Simulation summary

Task: estimate the DFT (LDA) result for AgNaO in P4/nmm, No. 129.
Answer: volume 13.8 Å³/atom
Experiment gives AgNaO (I-4m2) a volume of 17.37 Å³/atom (diffraction).

Task: estimate the DFT-PBEsol result for Zn2GeSiN4 in Pc, No. 7 (under uniaxial strain of +2% in the [001] direction).
Answer: longest distance from Ge to its first shell of neighbours 1.867 Å and mean transverse strain -0.477 %

Q: What does optB88-vdW give for Hf2CN in Pm, No. 6?
A: The density of states within about 0.4 eV of the Fermi level is 0.223 states/eV per atom.

Q: What does DFT-PBEsol give for zinc-blende ZnTe?
A: The volume is 27.9 Å³/atom.
In the lab, ZnTe (F-43m) shows a volume of 28.22 Å³/atom (diffraction).

Q: What does DFT-PBE give for LuTaO4 in P-4m2?
A: The hole mass (harmonic mean over directions) is 1.454 m_e.

Task: estimate the DFT-PBE result for CDA (CsH2AsO4) in P21, No. 4.
Answer: volume 17.0 Å³/atom
Measurements on CsH2AsO4 (Fdd2) find a volume of 15.72 Å³/atom (diffraction).

Task: estimate the MACE-MPA-0 (machine-learned potential) result for Li4PCl in R-3m (+2% biaxial strain in the (0001) plane).
Answer: energy relative to the unstrained cell 4.097 meV/atom and mean in-plane stress, positive in tension 1.640 GPa

Q: What does DFT-PBE give for W3MoSe8 in Pmm2, No. 25?
A: The hole mass (harmonic mean over directions) is 0.832 m_e.